{"formula": "yttrium molybdenum oxide (Y2Mo4O15)", "sg": "P2_1/c", "xc": "r2SCAN", "bulk elastic modulus [GPa]": 47}
{"formula": "ordered In0.5Ga0.5Bi", "sg": "I-42d", "xc": "r2SCAN+rVV10", "G [GPa]": 20, "E-modulus [GPa]": 51}
{"formula": "Nb3SeS4", "sg": "P3m1", "xc": "r2SCAN+rVV10", "E_form [eV per atom]": -1.20}
{"formula": "Ti5B6", "sg": "Cmmm", "xc": "PBEsol", "net magnetization [μ_B/atom]": 0.00}
{"formula": "Ni5Mo2TeO14", "sg": "R3", "xc": "r2SCAN+U+rVV10", "G [GPa]": 45, "E-modulus [GPa]": 113}
{"formula": "nickel manganese oxide (Ni5Mn2O8)", "sg": "Immm", "xc": "r2SCAN", "remark": "the magnetic order is undecided", "site magnetic moment (max.) [μ_B]": 4.04, "magnetization [T]": 0.00, "energy by which FM order is favored over the best competing order [meV per magnetic atom]": -135}
{"formula": "Nd2ScSi2", "sg": "P4/mbm", "xc": "r2SCAN", "remark": "4f moments left out", "net magnetization [μ_B/atom]": 0.09}
{"formula": "Cu3PS4", "sg": "Pmn21", "xc": "HSE06", "volume [Å³ per atom]": 17.6, "expt.": "volume 17.52 Å³/atom (diffraction)"}
{"formula": "LiMgRuAl intermetallic", "sg": "F-43m", "xc": "r2SCAN", "D_calc [g/cc]": 4.58, "cohesive energy [eV per atom]": 3.57, "N(E_F) [per eV per atom]": 0.377}
{"formula": "copper aluminum oxide (CuAl5O9)", "sg": "P-3", "xc": "HSE06", "remark": "the magnetic order is undecided", "net magnetization [μ_B/atom]": 0.13}
{"formula": "Ti4MnCu3Cd2", "sg": "P4mm", "case": "(001) surface, slab: large", "xc": "r2SCAN", "energy of hydrogen adsorption with the regularized-restored SCAN (r²SCAN) functional [eV]": 0.27}
{"formula": "sodium tantalum telluride (NaTaTe2)", "sg": "P2_1/m", "case": "(011) surface plane", "xc": "r2SCAN+rVV10", "remark": "perhaps lowered by a distortion", "specific surface energy [J/m^2]": 0.52}
{"formula": "silver chromium selenide (AgCr2Se4)", "sg": "R-3m", "xc": "r2SCAN", "site magnetic moment (max.) [μ_B]": 2.95, "magnetization [T]": 0.38, "absolute DOS spin polarization at E_F [%]": 65, "energy by which FM order is favored over the best competing order [meV per magnetic atom]": 7}
{"formula": "Bi4TeI", "sg": "P-3m1", "xc": "r2SCAN+rVV10", "volume [Å³ per atom]": 37.2}
{"formula": "TiNbCuZnGa4(113)", "sg": "P4/mmm", "xc": "r2SCAN", "WF [eV]": 4.34}
{"formula": "silver zinc fluoride (AgZnF3)", "sg": "Pm-3m", "xc": "r2SCAN", "D_calc [g/cc]": 6.04, "E_hull (compound itself excluded from the hull) [meV atom⁻¹]": 33, "cohesive energy [eV per atom]": 3.39}
{"formula": "europium zirconium nitride (Eu4ZrN4)", "sg": "C2/m", "xc": "r2SCAN", "bulk elastic modulus [GPa]": 80}
{"formula": "RbZrTi4NbSi10As2", "sg": "Pmmn", "xc": "r2SCAN", "D_calc [g/cc]": 4.57, "E_hull (compound itself excluded from the hull) [meV atom⁻¹]": 53, "cohesive energy [eV per atom]": 5.01, "N(E_F) [per eV per atom]": 0.24}
{"formula": "BaSrScGaSnO3(100)", "sg": "P4/nmm", "xc": "r2SCAN", "WF [eV]": 2.46}
{"formula": "AgRhS2", "sg": "R3m", "xc": "r2SCAN+rVV10", "E_form [eV per atom]": -0.42}
{"formula": "SnMoO4F2(001)", "sg": "P-1", "xc": "r2SCAN+rVV10", "semilocal ionization energy [eV]": 9.77, "semilocal EA [eV]": 6.22}
{"formula": "Ru2PdPt intermetallic", "sg": "P2/m", "case": "(001) surface plane", "xc": "r2SCAN", "specific surface energy [J/m^2]": 1.31}
{"formula": "K7BiTe2", "sg": "Immm", "xc": "r2SCAN+rVV10", "D_calc [g/cc]": 2.90, "E_hull (compound itself excluded from the hull) [meV atom⁻¹]": 19, "cohesive energy [eV per atom]": 2.31}
{"formula": "kesterite-type Cu2ZnSiTe4", "xc": "HSE06", "calculated minimum direct energy gap [eV]": 1.45, "calculated energy gap including spin-orbit interaction [eV]": 1.05, "expt.": "Cu2ZnSiTe4 (stannite, I-42m): band gap 1.47 eV (300 K, direct); Cu2ZnSiTe4 (tetragonal, I-42m): band gap 1.47 eV"}
{"formula": "potassium copper protactinium selenide (KCu2PaSe4)", "sg": "C2/m", "case": "(001) surface plane", "xc": "r2SCAN", "E_vac − E_VBM [eV]": 3.12}
{"formula": "Rh4Pd2Pt intermetallic", "sg": "R3m", "case": "(0001) surface plane", "xc": "r2SCAN", "remark": "on the Pt side of (0001), nearest to Pt", "DFT-r2SCAN reaction barrier for H2 dissociation starting from the free molecule and clean surface [eV]": 0.06}
{"formula": "calcium copper phosphide (CaCu4P2)", "sg": "P4_2/mnm", "xc": "PBEsol", "bulk elastic modulus [GPa]": 123}
{"formula": "Ca3LaGdTh3Br24", "sg": "Pm", "xc": "r2SCAN+rVV10", "E_form [eV per atom]": -2.10}
{"formula": "Sc3WRe5 intermetallic", "sg": "R-3m", "case": "(10-17) surface plane", "xc": "PBEsol", "specific surface energy [J/m^2]": 2.96}
{"formula": "Ag2GaBO4", "sg": "Pc", "xc": "r2SCAN", "volume [Å³ per atom]": 11.3}
{"formula": "TlRhO2(OH)2", "sg": "Pc", "xc": "r2SCAN+rVV10", "net magnetization [μ_B/atom]": 0.00}
{"formula": "calcium chromium titanium oxide (Ca2CrTiO6)", "sg": "P2_1/c", "xc": "r2SCAN+U", "D_calc [g/cc]": 4.23, "E_hull (compound itself excluded from the hull) [meV atom⁻¹]": 23}